At the DFT (r2SCAN) level, tetragonal Tl2NaLaF6 (I4/m, tetragonal) shows a hole effective mass (harmonic mean over directions) of 2.330 mₑ. According to hybrid DFT (HSE06), rhombohedral Ba2BiTaO6 (at 4 GPa) has a computed energy band gap of 3.51 eV. Experiment gives Ba2BiTaO6 (R-3) a band gap of 3.2 eV (film, 40 nm, optical absorption). According to HSE12, hexagonal ScSeF (P63mc, hexagonal) has an average volume per atom of 17.7 Å3/atom. According to DFT (PBEsol), triclinic Zn3P2O8 (P-1, triclinic) (-0.75% uniaxial strain along [010]) has an electron effective mass of 0.42 mₑ. At the WC level, monoclinic Sr3RuO6 (C2/m, monoclinic) (-0.5% uniaxial strain along [100]) shows a computed energy band gap of 0.00 eV. At the optB88-vdW level, trigonal Ni7PtSn8 (P-3m1, trigonal) (-2.25% uniaxial strain along [1-100]) shows a DOS within ~0.4 eV of E_F of 0.458 states/eV per atom. At the DFT (r2SCAN) level, cubic MoTlCl6 (Fm-3m, cubic) shows a computed energy band gap of 0.00 eV. At the DFT (r2SCAN) level, rhombohedral Zn3InAlS6 (R3, rhombohedral) (on the lattice of Zn3InAlSe6) shows a computed lowest direct band-gap energy E_dir of 2.064 eV.